Calculated properties

Crystal; Symmetry; System; Functional; Remark; Result; lab value
cubic V; Im3̄m, cubic; -1.5% uniaxial strain along [111]; DFT-r2SCAN; -; "unit-cell parameter a 2.981 Å; ρ_calc 6.386 g/cm^3; average distance from each atom to its closest neighbor 2.543 Å; d_min(V–first shell) 2.543 Å; distance from V to its farthest first-shell neighbor 2.595 Å; strain averaged over the two transverse directions 0.738 %"; unstrained V (bcc, Im-3m): a = 3.024 Å, density = 6110 kg/m³, or 6.11 g/cm³ (292 K)
trigonal SnGeSi₄; P3m1, trigonal; +1.6% uniaxial strain along [0001], other dimensions held; SCAN; -; calculated electronic band gap 0.00 eV; -
orthorhombic PtRb₂P₂; Cmcm, orthorhombic; on the lattice of Cs2PtP2; DFT-r2SCAN; -; "average distance from each atom to its closest neighbor 2.740 Å; mean distance between the Rb site and its first-shell neighbors 3.804 Å"; -
monoclinic K₅H₃F₂; C2/m, monoclinic; -; rev-vdW-DF2; doubtful; hole conductivity effective mass (directional harmonic mean) 1.797 mₑ; -
orthorhombic Al₃Sc₂N₅; Imm2, orthorhombic; -; DFT-r2SCAN; doubtful; effective mass of electrons 0.84 mₑ; -
orthorhombic SnS₂; Pnnm, orthorhombic; -; optB88-vdW; without LO-TO splitting; highest phonon wavenumber at q = 0 (without LO–TO splitting) 433 cm^-1; SnS2 (P-3m1): highest zone-centre phonon = 339 cm⁻¹ (single crystal, room-temperature far-infrared reflectivity)
α-LiAlO2; R-3m; -; DFT-PBEsol; -; "ρ_calc 3.401 g/cm^3; average distance from each atom to its closest neighbor 1.962 Å; unit-cell parameter a 2.803 Å; lattice parameter c 14.19 Å; mean distance d_avg of the 6 nearest atoms from the Al site 1.915 Å"; density = 3.401 g/cm³ (α), a = 2.799, c = 14.18 Å (α)
HfTi3CN; Amm2; -; PET-MAD-S 1.6 (machine-learned potential); without LO-TO splitting; highest phonon wavenumber at q = 0 (without LO–TO splitting) 646 cm^-1; -
monoclinic HfHgLaSb₃; P2₁/m, monoclinic; -; DFT-HSE06; -; enthalpy of formation -0.69 eV atom⁻¹; -
AgAlTe2; I-42d; -0.8% uniaxial strain along [110]; PET-OMAD-S (machine-learned potential); -; "E(ε) − E(0) 0.306 meV/atom; uniaxial normal stress (compression negative) -0.399 GPa"; -
tetragonal Ga₂CuAg; I4̄m2, tetragonal; -; DFT-HSE06; -; "DOS near EF (about ±0.2 eV) 0.287 states/eV per atom; average Fermi velocity 12.22 10⁵ m/s"; -
rhombohedral PbGe₂Si₂; R3m, rhombohedral; -; DFT-r2SCAN; -; atomic volume 24.9 Å3/atom; -